[DFT (LDA)] BaAg3Ga4 in P4/mmm, no. 123, using the BaCu3Ga4 cell parameters: theoretical energy gap = 0.00 eV
[AM05] fcc hafnium: compression modulus = 108 GPa; vs lab value: Hf (P63/mmc): bulk modulus 109 GPa (300 K)
[rVV10] FeBN2 in P-6m2, no. 187 (remark: without LO-TO splitting): highest phonon wavenumber at q = 0 (without LO–TO splitting) = 1124 1/cm
[DFT-PBEsol] CuTiO2 in R3m, no. 160: formation energy per atom = -1.77 eV/atom
[DFT-PBEsol] 2H-silicon carbide, [11-20] axis strained uniaxially by -2.25%: volume = 10.2 Å^3/atom; vs lab value: unstrained SiC (P63mc): volume 10.34 Å³/atom (diffraction)
[PET-OMAD-S (machine-learned potential)] AuIn4 in C2/m, no. 12, biaxial ε_∥ = +1%, (100) plane: volume = 24.1 Å^3/atom
[PW91] MnSnTa2O8 in C2/m, +2.4% biaxial strain in the (100) plane: largest local spin magnetic moment μ_spin = 4.260 μ_B
[DFT-r2SCAN] CoNi3Si4 in Pm (remark: doubtful: it includes the strain energy of another functional's geometry): formation energy per atom = -0.47 eV/atom
[DFT-PBEsol] InGaSe2, sheet (remark: doubtful): E_vac − E_CBM = 4.44 eV
[DFT-r2SCAN] diamond-cubic Ge in Fd-3m: compression modulus = 71 GPa; vs lab value: bulk modulus 77 GPa (298 K)
[rev-vdW-DF2] CrNbS2Se2 in P3m1: formation energy per atom = -0.80 eV/atom
[PBE+U] Y2CrSbO7 in Imma, no. 74: largest local spin magnetic moment μ_spin = 2.960 μ_B